compound & symmetry & case & theory & remark & result & experiment \\
\hline
Au$_{3}$CoNi$_{2}$O$_{6}$ & C2/m, no. 12 & - & r2SCAN & not the ground state & mean distance from Co to its 6 nearest neighbours 1.912 Å; mean distance from Ni to its 6 nearest neighbours 1.977 Å & - \\
TiTe$_{2}$ & P6$_{3}$mc, no. 186 & - & rVV10 & - & lattice constant a 3.813 Å; lattice constant c 13.52 Å; density 5.912 g/cm³; mean distance to the nearest neighbour 2.800 Å & TiTe2 (P-3m1): density = 6.24 g/cm³ \\
Ga$_{2}$Al$_{5}$P$_{4}$As$_{3}$ & R3m, no. 160 & on the lattice of Ga2Al5P4Sb3 & HSE06 & - & calculated band gap 1.57 eV & - \\
Ta$_{2}$W$_{3}$Ru$_{4}$ & P-3m1, no. 164 & - & MACE-MPA-0 (machine-learned potential) & - & lowest optical phonon at the zone centre (negative if imaginary) 58.04 cm⁻¹ & - \\
YHBr2 & P63/mmc & - & HSE06+D3(BJ) & - & volume 21.1 Å³/atom & - \\
ScIrGa$_{2}$ & Cmcm, no. 63 & - & HSE06 & without LO-TO splitting & highest zone-center phonon 228 cm-1 & - \\
D03 Fe$_{3}$Ga & - & - & r2SCAN+SOC & - & density of states within about 0.2 eV of the Fermi level 0.905 states/eV per atom; largest spin moment on one atom 2.675 μB; largest orbital moment on one atom, in size 0.075 μB & ordered moment = 2.18 μB (for Fe, 298 K, site D) \\
AgNa2LaI6 & R3 & on the lattice of KNa2LaI6 & PBEsol & without LO-TO splitting & highest zone-center phonon 141 cm-1 & - \\
CuInBi & P6$_{3}$mc, no. 186 & - & WC & doubtful: it includes the strain energy of another functional's geometry & formation energy 0.10 eV/atom & - \\
CuNbO$_{3}$ & C2/m, no. 12 & - & r2SCAN & - & formation energy -2.15 eV/atom & - \\
Sc$_{2}$GaN$_{3}$ & C2/c, no. 15 & - & HSE06 & - & mean distance from the Ga site to its 6 nearest neighbours 2.184 Å & - \\
ZrGeO$_{4}$ & I4$_{1}$/amd, no. 141 & - & PET-OMAD-S (machine-learned potential) & - & bulk modulus 198 GPa & ZrGeO4 (I41/a): bulk modulus = 238 GPa (high-pressure angle-dispersive powder X-ray diffraction) \\
ordered Mg$_{0.25}$Cd$_{0.25}$Zn$_{0.5}$S & I-42m, no. 121 & - & r2SCAN & - & electron effective mass 0.21 m_e & - \\
NbRuSi & P-6m2, no. 187 & +3% biaxial strain in the (10-10) plane, other dimensions held & rev-vdW-DF2 & without LO-TO splitting & highest zone-center phonon 337 cm-1 & - \\
SrAu$_{2}$AlSn & Imm2, no. 44 & - & PBEsol+D3 & - & density of states within about 0.2 eV of the Fermi level 0.484 states/eV per atom & - \\
RuNi & P3m1 & - & r2SCAN+rVV10 & - & formation energy 0.19 eV/atom & - \\
Hf2Ge & I4/mcm & - & rev-vdW-DF2 & without LO-TO splitting & highest zone-center phonon 246 cm-1 & - \\
SnSi$_{6}$C & P3m1, no. 156 & at 15 GPa & PBEsol & - & lattice constant a 3.496 Å; lattice constant c 12.48 Å; density 3.763 g/cm³; mean distance to the nearest neighbour 2.167 Å; shortest distance from C to its first shell of neighbours 2.065 Å; longest distance from C to its first shell of neighbours 2.142 Å & - \\
In2Al2As3N & Amm2 & - & r2SCAN & - & formation energy -0.39 eV/atom & - \\
Ba$_{2}$AlNbO$_{6}$ & Fm-3m, no. 225 & on the lattice of Ba2AlBiO6 & HSE06 & - & mean distance to the nearest neighbour 2.191 Å; mean distance from the Nb site to its 6 nearest neighbours 2.024 Å & - \\
Sr2Bi2O7 & Imma & - & optB88-vdW & doubtful: the gap is so narrow that the bands may be crossed or inverted & calculated smallest direct gap 0.267 eV & - \\
Kr & Pm-3n & - & SevenNet-l3i5+D3(BJ) (machine-learned potential) & without LO-TO splitting & highest zone-center phonon 94 cm-1 & - \\
AuInTe$_{2}$ & R3m, no. 160 & - & PBEsol & - & lowest optical phonon at the zone centre (negative if imaginary) 23.78 cm⁻¹ & - \\
YScAu2Ge2 & P3m1 & +1.6% biaxial strain in the (0001) plane, other dimensions held & r2SCAN & - & energy relative to the unstrained cell 8.956 meV/atom; mean in-plane stress, positive in tension 4.347 GPa & - \\
VMn2 & I4/mmm & - & PBEsol & - & lowest optical phonon at the zone centre (negative if imaginary) 183.6 cm⁻¹ & - \\
Pb$_{2}$Si & P3m1, no. 156 & - & MS0 & - & formation energy 0.44 eV/atom & - \\
AsF$_{4}$ & P1, no. 1 & at 4.5 GPa & MACE-MPA-0+D3(BJ) (machine-learned potential) & - & volume 12.7 Å³/atom & - \\
InBiS$_{2}$ & R3m, no. 160 & - & B1WC & - & calculated band gap 1.40 eV & - \\
Ti$_{5}$In & P4/mmm, no. 123 & - & PBEsol & - & volume 17.3 Å³/atom & - \\
Rb$_{2}$InH$_{5}$ & I4mm, no. 107 & - & HISS & - & calculated smallest direct gap 2.864 eV; hole mass (harmonic mean over directions) 1.070 m_e & - \\
ordered Ti$_{2}$Mo$_{0.5}$W$_{0.5}$Al$_{3}$ & C2/m, no. 12 & -0.8% uniaxial strain along [010] & EAM (force field) & - & volume 17.4 Å³/atom & - \\
Ti$_{3}$TeSe & Cmcm, no. 63 & - & HSE06+D3(BJ) & - & formation energy -0.86 eV/atom & - \\